GFN1-xTB (tight binding) gives TaNbPt2S6Se2 (Cm) (-4.5% equibiaxial strain in (001)) a volume of 16 Å³ per atom. PBEsol predicts that NaRb2TeF (P4/mmm) has a volume of 29 Å³ per atom. CHGNet 0.3.0 (machine-learned potential) gives NiCu2 (P-3m1) a volume of 11 Å³ per atom. r2SCAN+D3(BJ) gives Ba2SrV2O8 (R-3m) a volume of 15 Å³ per atom. SevenNet-l3i5+D3(BJ) (machine-learned potential) gives PtN2O2 (R-3m) (pressurized to 1 GPa) a volume of 15 Å³ per atom. HSE06 predicts that HfTa2N (P4/nmm) (pressurized to 4 GPa) has a volume of 15 Å³ per atom. PET-OMat-S (machine-learned potential) predicts that Cr4PdGaS8 (F-43m) has a volume of 18 Å³ per atom. HSE06 gives LiTlGeF6 (P312) a volume of 16 Å³ per atom. Experiment gives Zr2Ni (I4/mcm) a volume of 18.47 Å³/atom (diffraction). PBEsol predicts that C16 Zr2Ni (I4/mcm) has a volume of 18 Å³ per atom. rev-vdW-DF2 gives ScGeTe3 (P-31m) a volume of 31 Å³ per atom. MACE-MPA-0 (machine-learned potential) gives V2CrMo2 (I4mm) a volume of 14 Å³ per atom. r²SCAN predicts that Sc4As3Te (Cmmm) has a volume of 22 Å³ per atom. PBEsol gives Rb2TeBr6 (I4/m) a volume of 34 Å³ per atom. PBEsol predicts that Ba3OS2 (P-3m1) (+1.6% uniaxial strain along [1-100]) has a volume of 28 Å³ per atom. HSE06 gives BaCuAgO2 (C2/c) a volume of 18 Å³ per atom. PBEsol gives TlBiTe2 (R3m) a volume of 34 Å³ per atom. MACE-MPA-0 (machine-learned potential) predicts that Mo2Ru4AgAl (R-3m) has a volume of 15 Å³ per atom. HSE06 gives Zn2HgSeTe2 (Cm) a volume of 29 Å³ per atom. HISS gives MgLiCuZn (F-43m) a volume of 16 Å³ per atom. PET-OMat-S (machine-learned potential) predicts that Hg3NBr3 (Pm) has a volume of 29 Å³ per atom. PET-MAD-S 1.6 (machine-learned potential) gives Ba3Mg3Sb2AsH3 (R3) a volume of 25 Å³ per atom. When BaZnO2 (P3121) is measured, the volume is 16.84 Å³/atom (diffraction). PBEsol predicts that BaZnO2 (R-3m) has a volume of 22 Å³ per atom. GAM predicts that Zr2Ir (I4/mcm) has a volume of 20 Å³ per atom. r2SCAN+rVV10 gives Cs2AlVTe4 (C2) a volume of 40 Å³ per atom.